Calculated properties

With MACE-MPA-0 (machine-learned potential), we obtain for V2ZrN3 in I4/mmm, No. 139 (remark: without LO-TO splitting) a highest Γ-point phonon frequency of 522 cm-1.
With DFT-PBEsol, we obtain for Ti2CaSrO6 in I-42m, No. 121 (+1.5% shear, axes [100] and [001]) (remark: without LO-TO splitting) a highest Γ-point phonon frequency of 817 cm-1.
With MACE-MPA-0 (machine-learned potential), we obtain for Sn3C2Ge in Imm2, No. 44 (remark: without LO-TO splitting) a highest Γ-point phonon frequency of 468 cm-1.
Calculations on Ti3ZrSi2Ge2 in Pm, No. 6 with MACE-MPA-0 (machine-learned potential) yield a bulk modulus K of 150 GPa.
Calculations on InB4N5 in R3m, No. 160 (at the lattice parameters of GaB4N5) with DFT-r2SCAN yield an average nearest-neighbor distance ⟨dNN⟩ of 1.531 angstrom and an average of the 4 shortest interatomic distances from the In site of 1.986 angstrom.
Calculations on Ta2NaKO6 in P4/mmm, No. 123 (+1.2% biaxial strain parallel to (110)) with PBE0@PBE yield a calculated smallest direct gap of 4.746 eV.
Calculations on ZrHfPb2O6 in Fm-3m, No. 225 with DFT-PBEsol yield an average electron effective mass of 0.26 m_e.
As measured, GaN (F-43m) has an electron mass of 0.15 m_e (zincblende, band edge). Calculations on zinc-blende GaN in F-43m with DFT-PBEsol yield an average electron effective mass of 0.16 m_e.
Calculations on a 2D form of platinum disulphide with GFN1-xTB (tight binding) yield an average in-plane Young's modulus of the sheet of 50.73 N/m.
As measured, CuPd (Pm-3m) has a band gap of 0 eV (metallic, no gap). Calculations on B2 CuPd with WC yield a calculated bandgap energy of 0.00 eV.
Measurements on unstrained NiO (Fm-3m) find an ordered moment of 2.2 μB (for Ni, 300 K, magnetic X-ray scattering). Calculations on rock-salt nickelous oxide (-1.6% biaxial strain parallel to (110)) with DFT-PBEsol (remark: not the ground state) yield an electronic density of states near the Fermi level (within about 0.2 eV) of 0.759 states/eV per atom, an avg. Fermi velocity vF of 3.130 10⁵ m/s, a spin polarization around the Fermi energy of -9.91 % and a largest atomic spin magnetic moment of 1.286 μ_B.
With DFT-PBEsol, we obtain for Co3MgO4 in Amm2, No. 38 (remark: not the ground state) a formation energy from the elements of -1.11 eV per atom.
With DFT-PBEsol, we obtain for AlIn3Cd2O8 in R-3m, No. 166 a lattice parameter a of 6.425 angstrom, a c-axis lattice parameter of 15.31 angstrom, a mass per unit volume of 6.593 g/cc and an average nearest-neighbor distance ⟨dNN⟩ of 2.063 angstrom.
With PBE+U, we obtain for GaCo2O3F in Pnma, No. 62 a lattice parameter a of 10.43 angstrom, a lattice parameter b of 3.254 angstrom and a c-axis lattice parameter of 9.796 angstrom.
With AM05, we obtain for SnCdAu3 in P3m1, No. 156 (+2.4% shear, axes [11-20] and [0001]) an electronic density of states near the Fermi level (within about 0.2 eV) of 0.288 states/eV per atom.
With PET-MAD-S 1.6 (machine-learned potential), we obtain for Ga3NAs2 in P3m1, No. 156 a second-order elastic constant C44 of 42.51 GPa, a ν (Hill average) of 0.292, an empirical Vickers hardness estimate of 6.193 GPa, an aggregate compressional wave velocity VP of 5.040 km s⁻¹, a vt (polycrystal) of 2.733 km s⁻¹ and a Debye temperature ΘD from the average sound velocity of 341.4 K.